{"compound": "dicalcium nitride", "space_group": "R3̄m", "system": "at 3 GPa", "method": "PBEsol", "calculated band gap [eV]": 0.00}
{"compound": "Pb₄S₂SeTe", "space_group": "Pm", "system": "+2.25% biaxial strain in the (100) plane, other dimensions held", "method": "LDA", "calculated band gap [eV]": 0.16}
{"compound": "indium(III) phosphide", "system": "+1.5% uniaxial strain along [110]", "method": "GW (G0W0 from LDA)", "calculated band gap [eV]": 1.07, "measured": "unstrained InP (F-43m): band gap = 1.35 eV (300 K)"}
{"compound": "SnCSi₆", "space_group": "P4̄2m", "system": "-1.5% biaxial strain in the (001) plane", "method": "HSEsol", "calculated band gap [eV]": 0.37}
{"compound": "Nb₃GeO₈", "space_group": "P4/mmm", "method": "PBE+U", "calculated band gap [eV]": 0.00}
{"compound": "SiGe₂N₄", "space_group": "P2₁/m", "method": "r2SCAN", "calculated band gap [eV]": 3.43}
{"compound": "Sc₂SeTe₂", "system": "two-dimensional (2D) nanosheet", "method": "PBEsol", "remark": "doubtful: the gap is so narrow that the bands may be crossed or inverted", "calculated band gap [eV]": 0.08}
{"compound": "strontium aluminum zirconium oxide (SrAl₂ZrO₆)", "space_group": "R32", "system": "at 16 GPa", "method": "LAK", "calculated band gap [eV]": 4.25}
{"compound": "Al₄P₂AsSb", "space_group": "Cm", "system": "+3% uniaxial strain along [010], other dimensions held", "method": "PBE0@PBE", "calculated band gap [eV]": 2.19}
{"compound": "W3MoO12", "space_group": "P4", "system": "-3.6% biaxial strain in the (100) plane", "method": "AM05", "calculated band gap [eV]": 0.62}
{"compound": "GeBi₂Te₄", "system": "two-dimensional (2D) nanosheet, -1.6% biaxial strain in its plane", "method": "HSE06@PBE", "calculated band gap [eV]": 0.95}
{"compound": "antifluorite Rb2Te", "space_group": "Fm-3m", "method": "PBE", "calculated band gap [eV]": 1.88, "measured": "Rb2Te (phase not stated): band gap = 3.3 eV"}
{"compound": "CaC2-type barium peroxide", "system": "+1.8% shear strain between [001] and [100]", "method": "PBEsol+D3(BJ)", "calculated band gap [eV]": 2.11}
{"compound": "MgFBr", "space_group": "P63/mmc", "system": "+2.4% uniaxial strain along [1-100], other dimensions held", "method": "optB88-vdW", "calculated band gap [eV]": 3.42}
{"compound": "Nb-Mn-Co-Al compound NbMnCoAl", "space_group": "F4̄3m", "method": "PBEsol", "remark": "doubtful: the gap is so narrow that the bands may be crossed or inverted", "calculated band gap [eV]": 0.08}
{"compound": "InGaS3", "space_group": "R-3", "method": "PBE", "calculated band gap [eV]": 0.27, "measured": "InGaS3 (P61): band gap = 2.73 eV (imaging spectroscopic ellipsometry)"}
{"compound": "potassium lanthanum tin oxide (KLaSn₂O₆)", "space_group": "P4/mmm", "system": "at 7.5 GPa", "method": "HSE06@PBE", "calculated band gap [eV]": 3.34}
{"compound": "Ge₃Si₃N₈", "space_group": "P6̄", "method": "mBJ", "calculated band gap [eV]": 4.47}
{"compound": "ErAs", "space_group": "F-43m", "method": "PBE", "calculated band gap [eV]": 0.27}
{"compound": "InAlPAs", "space_group": "R3m", "method": "HSE06@PBE", "calculated band gap [eV]": 1.96}
{"compound": "hafnium zirconium sulfide (Hf₃ZrS₈)", "space_group": "P4̄2m", "method": "PBEsol", "calculated band gap [eV]": 0.75}
{"compound": "B1 lead sulphide", "method": "GW (G0W0 from PBE)", "calculated band gap [eV]": 0.70, "measured": "band gap = 0.4 eV (galena)"}
{"compound": "willemite-II silicon nitride", "method": "PBE0@PBE", "calculated band gap [eV]": 6.21, "measured": "Si3N4 (amorphous): band gap = 5.0 eV (298 K)"}
{"compound": "indium monosulfide", "system": "two-dimensional (2D) nanosheet", "method": "PBE", "calculated band gap [eV]": 1.71}